Calculated properties

skutterudite iridium triarsenide by r²SCAN, Reuss's bound at 300 K => bulk modulus 140 GPa; vs observed: bulk modulus 150 GPa (skutterudite)
TlPbI3 (Cmcm) by optB86b-vdW => computed least direct gap 2.04 eV; vs observed: band gap 2.3 eV
alpha-tin(II) sulfide by r²SCANh => computed least direct gap 1.95 eV; vs observed: smallest direct gap 1.3 eV (orthorhombic, bulk)
Ba$_{2}$V$_{4}$Te$_{3}$O$_{18}$ (C2/c) by r²SCAN+rVV10 => volume 14.8 Å³ per atom; vs observed: volume 15.09 Å³/atom (293 K, diffraction)
wulfenite (lead(II) molybdate) (I4$_{1}$/a) by MS2 => bulk modulus 75 GPa; vs observed: bulk modulus 72 GPa
CuAu-type NbIr by revPBE+D3 => volume 15.3 Å³ per atom; vs observed: volume 15.66 Å³/atom (diffraction)
cerium tritelluride (CeTe$_{3}$) (Cmcm) by LDA => volume 29.0 Å³ per atom; vs observed: CeTe3 (Ama2): volume 31.13 Å³/atom (diffraction)
L12 ThRh$_{3}$ by HSE06 => volume 17.1 Å³ per atom; vs observed: volume 18.17 Å³/atom (diffraction)
cerium mononitride (CeN) (Fm$\bar{3}$m) by PBE => spin moment of Ce 0.30 μB
La$_{3}$CuO$_{2}$S$_{3}$ (Pnma), on the r2SCAN structure by r²SCAN with independent particles and HSE06's gap, where absorption reaches 1 per μm => computed optical gap 2.20 eV
Be$_{3}$Mn$_{4}$Si$_{3}$O$_{12}$S (P$\bar{4}$3n) by r²SCAN+D3 (remark: D3 may have made this false) => isotropic shear modulus 45.6 GPa, isotropic Young's modulus 122 GPa, isotropic Poisson's ratio 0.337, elastic constant C11 172 GPa, elastic constant C12 101 GPa, elastic constant C13 101 GPa
β-Bi$_{2}$Mo$_{2}$O$_{9}$ by BLYP => static dielectric constant 41.2; vs observed: static permittivity 38 (ceramic, at microwave frequency)
shandite Co$_{3}$Sn$_{2}$S$_{2}$ by PBEsol => volume 15.0 Å³ per atom; vs observed: volume 15.54 Å³/atom (diffraction)
tetragonal perovskite lead titanium oxide by optB88-vdW => volume 13.2 Å³ per atom; vs observed: volume 12.62 Å³/atom (298 K, diffraction)
dolerophanite (copper(II) oxysulfate) by PBE+D3 (remark: in its own antiferromagnetic order) => magnetic moment 0.00 μB per atom; vs observed: CuS0.5O2.5 (alloy, C2/m): saturation moment per atom 0.0575 μB (along b, 1.5 K, neutron diffraction)
BaAl$_{4}$Se$_{7}$ (Pc) by revPBE+D3 => volume 25.3 Å³ per atom; vs observed: volume 25.32 Å³/atom (93 K, diffraction)